DFT results

PBEsol predicts that C1 Ge1 S1 Zn1 (I212121, orthorhombic) has a cell parameter a of 4.871 Å, a lattice constant b of 4.983 Å and a cell length c of 10.15 Å.
PBE+D3(BJ) predicts that a freestanding sheet of hafnium vanadium selenide (Hf3VSe8) (C2/m, monoclinic) (1 layer) (remark: doubtful) has an E_form of -1.01 eV per atom.
r2SCAN predicts that the Zr_{Ta} defect in titanium tantalum niobium nitride (TiTaNb2N4) (P3m1, trigonal) (1 in 4) has an electronic density of states near the Fermi level (within about 0.4 eV) of 0.306 states/eV per atom.
HSE06@PBE gives Cd1 S1 Se1 Zn1(11-20) (P3m1, trigonal) (4.1 Å film) a computed smallest direct gap of 3.433 eV. When Cd0.5Zn0.5S0.5Se0.5 (wurtzite, P63mc) is measured, the band gap is 2.43 eV (film, 300 K, optical transmission).
PBE predicts that a (0001)-oriented surface of Mn-Ir compound Mn3Ir (P63/mmc, hexagonal) (4.0 Å film) (remark: doubtful) has a surface energy per unit area of 2.53 J/m².
PBE+D3(BJ) gives zirconium tin sulfide (ZrSnS4) (P2/m, monoclinic) a mean atomic volume of 22.3 Å³ per atom.
r2SCAN gives Al3 As2 Ga2 P3 (Imm2, orthorhombic) a computed band gap E_g of 1.84 eV.
r2SCAN gives Al substituting for Si (site 6 of 6) in SiGe (P1) (1 in 24) a cell parameter a of 3.929 Å, a lattice constant b of 6.805 Å, a cell length c of 10.40 Å, an average distance from the dopant site to its 4 nearest neighbors of 2.435 Å and a per-atom volume change ΔV/V_0 of 0.452 %.
optB88-vdW gives a neutral Se-on-Pt antisite (next to 3 S and 3 Se) in Pt3S2Se4 (P-3m1) (36-atom cell, from the pure elements) (remark: doubtful: it includes the strain energy of another functional's geometry) an E_f of 1.93 eV.
SevenNet-0 (machine-learned potential) predicts that Al3 As5 Ga5 N3 (P3m1, trigonal) has a mean atomic volume of 18.8 Å³ per atom.
r2SCAN gives C2 Ge1 Si4 Sn1 (Cm, monoclinic) (remark: doubtful: it includes the strain energy of another functional's geometry) a mixing enthalpy with respect to P3m1 Si4Ge3Sn and P3m1 Si4C3Sn of 101.2 meV atom⁻¹.
RPBE gives the (001) surface of Ni3Al4 (C2/m) (13.5 Å film) (remark: doubtful: it includes the strain energy of another functional's geometry) a surface energy per unit area of 1.42 J/m².
PBE gives zinc-blende BP (F-43m) a mean electronic dielectric constant ε_∞ of 9.128, a direction-averaged n(0) of 3.021 and a refractive index difference n_e − n_o of 0.000. In experiments on BP (F-43m), the electronic permittivity is 8.2 (zinc-blende) and the refractive index is 3.34 (at 458 nm, 298 K, Brewster angle).
r2SCAN predicts that a (10-10)-oriented surface of Li-Ag-Zn compound Li6AgZn (R-3m, rhombohedral) (5.2 Å film) (remark: doubtful) has an electronic density of states near the Fermi level (within about 0.2 eV) of 0.428 states/eV per atom.
r2SCAN predicts that Pb4 S1 Se3 (Pm-3m, cubic) has a Debye temperature from elastic constants of 208.3 K.
HSEsol gives Si5Ge3 (P-43m) a computed band gap E_g of 0.99 eV.